{"compound": "chalcopyrite AgAlSe2", "space_group": "I-42d, No. 122", "method": "PET-OMAD-S (machine-learned potential)", "bulk modulus B [GPa]": 59}
{"compound": "C2CuGaTi4", "space_group": "P-6m2, No. 187", "method": "DFT-r2SCAN", "DOS near EF (about ±0.2 eV) [states/eV per atom]": 0.670}
{"compound": "face-centered cubic V", "method": "PET-OMAD-S (machine-learned potential)", "atomic volume [Å3/atom]": 13.4, "lab value": "V (Im-3m): volume = 13.73 Å³/atom (diffraction)"}
{"compound": "Mg2YPd2", "space_group": "I4/mmm", "system": "on the lattice of Mg2YNi2", "method": "DFT-HSE06", "softest optical mode frequency at q = 0 (negative if unstable) [cm-1]": 105.1}
{"compound": "B2Mn2Rh", "space_group": "Cmmm, No. 65", "method": "DFT-PBEsol", "bulk modulus B [GPa]": 261}
{"compound": "As2LaZn2", "space_group": "P-3m1, No. 164", "method": "DFT (LDA)", "DOS near EF (about ±0.2 eV) [states/eV per atom]": 0.362}
{"compound": "MgIr2Ga", "space_group": "P4/mmm", "system": "-1.5% biaxial strain in the (100) plane", "method": "DFT-r2SCAN", "atomic volume [Å3/atom]": 13.8}
{"compound": "ordered Mg0.25Zn0.75S", "space_group": "P-43m, No. 215", "system": "-1.5% biaxial strain parallel to (001)", "method": "DFT-HSE06", "calculated Eg^dir [eV]": 3.607, "lab value": "Mg0.25Zn0.75S (alloy, P63mc): band gap = 3.95 eV (film, 300 K, optical transmission)"}
{"compound": "As3B3BiGa", "space_group": "P3m1, No. 156", "method": "DFT-PBEsol", "remark": "without LO-TO splitting", "top zone-centre optical mode [cm-1]": 652}
{"compound": "K2CaZnSTe2", "space_group": "Cm", "method": "DFT-r2SCAN", "calculated Eg^dir [eV]": 2.598}
{"compound": "Rh3Zn2In", "space_group": "P4/mmm", "method": "DFT-PBEsol", "ρλ figure of merit for basal-plane transport [10⁻¹⁶ Ω m²]": 9.776, "ρλ figure of merit for c-axis transport [10⁻¹⁶ Ω m²]": 13.60, "isotropic Poisson ratio (VRH)": 0.309, "longitudinal sound velocity vl (polycrystalline) [km s⁻¹]": 5.287, "polycrystalline transverse sound velocity [km s⁻¹]": 2.778, "θD from elastic constants [K]": 382.4}
{"compound": "Mo6NbW", "space_group": "Amm2, No. 38", "method": "DFT-PBEsol", "bulk modulus B [GPa]": 273}
{"compound": "ordered GaSb0.75P0.25", "space_group": "P-43m, No. 215", "system": "ε = -4.5% along [111], all other strain components zero", "method": "LAK", "total energy per atom referenced to zero strain [meV atom⁻¹]": 21.68, "uniaxial normal stress (compression negative) [GPa]": -5.755}
{"compound": "tetragonal BaO2", "space_group": "I4/mmm, No. 139", "method": "GLLB-SC", "calculated Eg^dir [eV]": 5.366}
{"compound": "δ-NTi", "method": "AM05", "DOS near EF (about ±0.2 eV) [states/eV per atom]": 0.402, "average electron speed at the Fermi level [10⁵ m/s]": 7.294, "polarization-averaged intraband plasma energy [eV]": 7.875, "mean ρ0 × λ over crystal directions [10⁻¹⁶ Ω m²]": 5.969, "lab value": "plasma energy = 7 eV"}
{"compound": "CaWO4", "space_group": "I41/a", "system": "-0.75% biaxial strain in the (001) plane", "method": "DFT-r2SCAN", "atomic volume [Å3/atom]": 12.9, "lab value": "unstrained CaWO4 (I41/a): volume = 13.02 Å³/atom (298 K, diffraction)"}